{"compound": "HfO2: monoclinic HfO2 with 1 Ti and 2 H added, and 1 Hf removed, structure 121563", "method": "Our DFT code (PBEsol)", "total energy change from the initial state [eV]": -1.85}
{"compound": "Rh2ThB2C", "space_group": "I4/mmm, tetragonal", "method": "r2SCAN", "magnetic moment per atom [μ_B/atom]": 0.00}
{"compound": "ThBa2C6", "space_group": "C2/c, monoclinic", "system": "compare: mixture", "method": "RPBE against the same mixture", "energy above the competing-phase mixture (RPBE) [meV per atom]": 50}
{"compound": "TiZnAc2O6", "space_group": "Fm-3m, cubic", "method": "r2SCAN", "density ρ [g cm⁻³]": 8.66, "energy relative to the most stable decomposition products [meV per atom]": -11, "cohesive energy (E_coh) [eV atom⁻¹]": 6.28}
{"compound": "Nb4B8H", "space_group": "Cm", "system": "no spin", "method": "r2SCAN", "E_f [eV atom⁻¹]": -0.52}
{"compound": "IrNa3F6", "space_group": "P2_1/c, monoclinic", "method": "HSE06", "computed bandgap energy [eV]": 4.79}
{"compound": "(1 0 1)-oriented gold dioxide surface", "space_group": "P4_2/mnm, tetragonal", "method": "r2SCAN", "E_surf [J/m²]": 0.99}
{"compound": "(1 1 2)-oriented niobium monoarsenide surface", "space_group": "I4_1md, tetragonal", "method": "r2SCAN", "E_surf [J/m²]": 1.92}
{"compound": "NaTlCdF6", "space_group": "I4mm", "method": "r2SCAN", "volume [Å3/atom]": 13.2}
{"compound": "(1 1 0)-oriented Pd3KSi surface", "space_group": "Pm-3m, cubic", "method": "r2SCAN+rVV10", "remark": "perhaps lowered by a distortion", "E_surf [J/m²]": 0.61}
{"compound": "thallium tetrafluoroaluminate", "space_group": "C2/c, monoclinic", "method": "r2SCAN+rVV10", "volume [Å3/atom]": 13.3, "expt.": "TlAlF4 (P4/mmm): volume 13.87 Å³/atom (diffraction)"}
{"compound": "Ta2CeSrO8", "space_group": "C2, monoclinic", "method": "r2SCAN", "E_f [eV atom⁻¹]": -3.33}
{"compound": "scheelite strontium tungsten oxide", "method": "r2SCAN+rVV10", "volume [Å3/atom]": 14.4}
{"compound": "CdHgPb2F8", "space_group": "P4/mmm, tetragonal", "method": "r2SCAN", "density ρ [g cm⁻³]": 7.95, "energy relative to the most stable decomposition products [meV per atom]": 12, "cohesive energy (E_coh) [eV atom⁻¹]": 3.48}
{"compound": "LiBa2TcO6", "space_group": "Fm-3m", "method": "HSE06", "computed smallest direct band-gap energy Eg,dir [eV]": 2.34}
{"compound": "4H-SiC crystal grown in hydrogen (10^−2.5 bar, 2200 °C, anion share 1) with Al incorporated at 10^17.7 cm⁻³ and then heat-treated at 1950 °C", "method": "VASP (PBEsol with hybrid band edges)", "remark": "hydrogen from H2 or its compound with the anion, whichever gives it the lower chemical potential", "log10 of the hole concentration in cm⁻³": 15.64, "decimal logarithm of the compensation charge density in cm⁻³": 15.04, "log₁₀ of the solubility C_sol in cm⁻³": 20.36, "dopant chemical potential relative to saturation [eV]": -1.90}
{"compound": "LaLiSb", "space_group": "I4/mmm, tetragonal", "method": "r2SCAN", "magnetic moment per atom [μ_B/atom]": 0.26}
{"compound": "sodium monoxide", "space_group": "Fm-3m, cubic", "system": "ion: Na, by: vacancy, directions: 3", "method": "PBEsol (on a learned potential's structures, which DFT didn't relax again where its forces were small, with any size correction from that potential's own relaxations)", "sodium vacancy migration energy for three-dimensional diffusion [eV]": 0.19}
{"compound": "rubidium metazirconate", "space_group": "Cmcm, orthorhombic", "system": "ion: Bi3+", "method": "r2SCAN with spin-orbit coupling, ΔSCF scaled to measurement", "Bi³⁺ ¹S_0 → ³P_1 absorption energy [eV]": 3.16, "Eem(Bi³⁺) [eV]": 1.82}
{"compound": "chalcopyrite CuBS2", "method": "r2SCAN", "E_f [eV atom⁻¹]": -0.45}
{"compound": "GaSb, doped with 10^19.75 cm⁻³ Be, grown at 700 °C with anion share 0.9 and 10^−0.5 bar of hydrogen, annealed at 550 °C", "method": "HSE (33% exact exchange) defect energies in mass action", "log10 of the hole concentration in cm⁻³": 19.75, "decimal logarithm of the compensation charge density in cm⁻³": 17.12, "log₁₀ of the solubility C_sol in cm⁻³": 20.23, "dopant chemical potential relative to saturation [eV]": -0.246}
{"compound": "thorium disilicide", "space_group": "P6/mmm, hexagonal", "method": "r2SCAN+rVV10", "modulus of volume elasticity [GPa]": 117, "shear elastic modulus [GPa]": 54, "tensile modulus [GPa]": 139}
{"compound": "lanthanum mononitride", "space_group": "Pnma, orthorhombic", "method": "r2SCAN", "E_f [eV atom⁻¹]": -1.52, "expt.": "LaN (NaCl type, Fm-3m): formation enthalpy -72 kcal/mol"}
{"compound": "hexagonal antiperovskite Ba3SbN", "space_group": "P63/mmc", "system": "(10-10) surface", "method": "r2SCAN+rVV10", "E_surf [J/m²]": 0.56}